Formula  Space group  System  expt.  Functional  V/N [A^3/atom]
Ti3RuZn4  P4/mmm  -  -  r2SCAN+D3(BJ)-ATM  15
Y2ZrN3  P-3m1  at a pressure of 4 GPa  -  DFT (LDA)  13
KNaIn2Si2  P4mm  -  -  HSEsol  26
Zn2Cu  P4/nmm  -3.6% isotropic strain within the (001) plane  -  PET-OMat-S (machine-learned potential)  14
chalcopyrite AIS  I-42d  -  volume 24.16 Å³/atom (diffraction)  SCAN0  24
ordered Ga0.75Al0.25P  P-4m2  -1.5% isotropic strain within the (001) plane  -  SevenNet-0 (machine-learned potential)  21
Nb4Pt  C2/m  -  -  DFT (PBEsol)  17
CdIn2SiN4  I-42m  at a pressure of 10 GPa  -  DFT (PBEsol)  13
Rb2AuCuSe2  C2/m  +2% uniaxial strain along [001]  -  DFT (PBEsol)  34
ZrNb3C4  Pm-3m  -  -  DFT (LDA)  11
yttrium oxytelluride (Y2O2Te)  P-3m1  -  -  r2SCAN-L  19
BaLa2Co  R3m  -  -  MACE-MPA-0 (machine-learned potential)  37
Sn3Ge2C  I-4m2  +2% uniaxial strain parallel to [001]  -  PET-OMAD-S (machine-learned potential)  24
HgZnCdSe3  Cc  -  -  Stillinger-Weber (force field)  26
MgZnO2  P-4m2  -  -  PET-OMAD-S (machine-learned potential)  12
W3RuN4  P-3m1  -  -  PET-MAD-S 1.6 (machine-learned potential)  10